Simulation summary

formula	space group	expt.	theory	remark	volume [Å³ per atom]
Hf1 Mo1 N2	P-6m2	-	PET-OMAD-S (machine-learned potential)	-	10.7
VOF3	Cmc21	VOF3 (P21/c): volume = 13.02 Å³/atom (183 K, diffraction)	r2SCAN+D3(BJ)	-	12.4
Mg2 S5 Se1 Zn4	P1	-	MACE-MPA-0 (machine-learned potential)	-	21.8
Co1 Ge2 La1 Si1	Fmm2	-	mBEEF	-	17.5
Al2 In1 N3	Pmn21	-	PBEsol	-	11.9
Au2 Ti1	I4/mmm	volume = 16.74 Å³/atom (diffraction)	r2SCAN+D3(BJ)-ATM	-	16.7
Bi1 Sc5 Te4	Immm	-	r2SCAN	-	25.8
Bi1 S6 Sc3	P21/m	-	PBEsol	-	20.3
Au3 Ba2 Pd1 Sr2	Pmm2	-	MACE-MPA-0 (machine-learned potential)	-	32.0
Au1 Cs2 P1	Cmcm	-	PBEsol	-	33.1
C4 Co1 La3	P-1	-	PBEsol	-	16.4
YAuAgAl	F-43m	-	r2SCAN	-	19.5
AgCu2	P-3m1	-	PET-MAD-S 1.6 (machine-learned potential)	-	13.6
Mg5Bi	P-62m	-	PBEsol	-	23.8
Mg2Rh	P-62m	-	r2SCAN	-	16.8
Hf1 Mo1 Nb1 O6 V1	R3	-	PBEsol	doubtful	11.2
Au1 Fe1 Zn1	P4/nmm	-	r2SCAN	-	14.4
Ca1 F4 Mg1	I41md	-	r2SCAN	-	13.3
Ca4NiS6	R-3c	-	PET-OMat-S (machine-learned potential)	-	21.2
Sc2PSb	P4/mmm	-	HISS	-	22.1
Se10 Sn4 V1	C2/m	-	rVV10	-	25.8
Ag4 Sc5 Tl1	P4/mmm	-	PET-MAD-S 1.6 (machine-learned potential)	-	20.6
Au1 Ca8 Pd5 Zn2	Fmm2	-	r2SCAN+rVV10	-	23.9
MnCoFe6Pt2Ni6	Cm	-	PBEsol	-	11.5
Al1 In2 Ir4 Sn3	P2/m	-	PET-OMat-S (machine-learned potential)	-	19.3
Co1 Ta8	I4/mmm	-	PBEsol	-	16.8
Ag1 Al3	P4/nmm	-	r2SCAN+D4	-	16.1
Al5P4Sb	I-4	-	r2SCAN	-	22.1
Hf3 Pt1 Se8	C2/m	-	r2SCAN+D3(BJ)	-	24.5
Cs4Rb4ZnHgBi4	C2/m	-	r2SCAN	-	54.3
C2 Mo1 N2 Ti3	C2	-	PET-OMAD-S (machine-learned potential)	-	9.7
Al4 As1 Bi1 N1 Sb1	Pm	-	PET-OMAD-S (machine-learned potential)	-	23.7